Calculated properties

vaesite (nickel disulphide) by WC+SOC -> electronic density of states near the Fermi level (within about 0.4 eV) 0.728 states/eV per atom
cubic aluminium nitride in F-43m by DFT (LDA) -> atomic volume 10.2 Å3/atom; vs experimental value: AlN (P63mc): volume = 10.43 Å³/atom (diffraction)
TiIrBr6 in C2 by DFT (LDA) -> net magnetic moment μ 0.12 μB/atom
monoclinic ordered W0.5Mo0.5O3 in Pm, nanosheet, 1 layer by DFT (LDA) (remark: doubtful) -> electron affinity (EA) 7.22 eV
Ta2W2Se7Te in P1, Cl substituting for Se (site 6 of 7), 1 in 14 by DFT (LDA) (remark: doubtful) -> electronic density of states near the Fermi level (within about 0.4 eV) 0.403 states/eV per atom
orthorhombic sodium nitrite in Imm2, (010)-oriented surface, 13.5 Å film by BLYP -> computed lowest direct band-gap energy E_dir 1.989 eV; vs experimental value: bulk NaNO2 (Imm2): optical gap = 3.22 eV (77 K, optical absorption onset)
strontium digermanide, thin (11-20)-oriented layer, about 8 Å thick, with Ca for the outermost Sr by DFT-PBE -> electronic density of states near the Fermi level (within about 0.2 eV) 0.390 states/eV per atom
α-MgH2 in P42/mnm, (100) surface, 11.3 Å film by DFT-PBE -> slab thickness between the outermost nuclei 11.04 Å, shortest interatomic contact 1.881 Å
rock-salt barium monotelluride in Fm-3m by revPBE+D3(BJ) -> computed lowest direct band-gap energy E_dir 2.073 eV
galena (lead monosulfide), neutral Li in an interstitial position, 32-atom cell, Pb-rich by SevenNet-l3i5 (machine-learned potential) -> energy of formation -0.83 eV
trigonal Al2GaSb3 in P3m1, (11-20)-oriented surface, 4.4 Å film by DFT-HSE06 -> electron affinity (EA) 3.53 eV
monoclinic ordered Sn0.5Ge0.5Se2 in C2/m, nanosheet, 2 layers by optB86b-vdW -> ionisation energy 5.86 eV
rhombohedral BeMg2S5Zn2 in R3m by HSEsol -> computed width of the largest electronic gap close to EF 3.884 eV, computed occupied-unoccupied gap 3.884 eV
monoclinic GeHfSi3Ti in C2, (100)-oriented surface, 6.5 Å film by DFT-PBEsol -> E_vac − EF 4.18 eV
trigonal carborundum in P3m1, neutral C vacancy defect (site 2 of 3), 24-atom cell, C-rich by DFT-r2SCAN -> energy of formation 3.34 eV
WGe2 in I4/mmm, neutral W-on-Ge antisite, 27-atom cell, W-rich by PET-OMat-S (machine-learned potential) -> energy of formation 1.93 eV
Cu in Fm-3m, (001) surface, 5.5 Å film by DFT-r2SCAN -> electronic density of states near the Fermi level (within about 0.2 eV) 0.304 states/eV per atom
rutile vanadium(IV) oxide, neutral vanadium vacancy defect, 24-atom cell by DFT-PBE -> electronic density of states near the Fermi level (within about 0.4 eV) 0.308 states/eV per atom, spin polarization near EF 63.46 %, net spin magnetisation per cell 2.995 Bohr magnetons, largest on-site spin moment 0.972 Bohr magnetons
trigonal F6GeKRb in P3m1, (11-20)-oriented surface, 8.8 Å film by DFT-PBE -> ionisation energy 7.97 eV
Sc3Sb5Te12, sheet by DFT-PBEsol (remark: doubtful: it includes the strain energy of another functional's geometry) -> E_mix (reference: Sc2Te3 and Sb2Te3 sheets of the same type) -6.568 meV atom⁻¹
Mg3ZnS4 in R-3m, (11-20) surface, 7.3 Å film by DFT-PBEsol -> avg. NN distance rNN 2.388 Å, slab thickness between the outermost nuclei 5.908 Å, shortest interatomic contact 2.269 Å
hexagonal N3Ta2V in P-6 by DFT-r2SCAN -> atomic volume 10.7 Å3/atom
GeSi2N4 in P21/m, (010) surface, 7.4 Å film by HSE06@PBE -> ionisation energy 6.73 eV
cubic CuFeMn6 in Pm-3 by TPSS (remark: doubtful) -> electronic density of states near the Fermi level (within about 0.4 eV) 1.416 states/eV per atom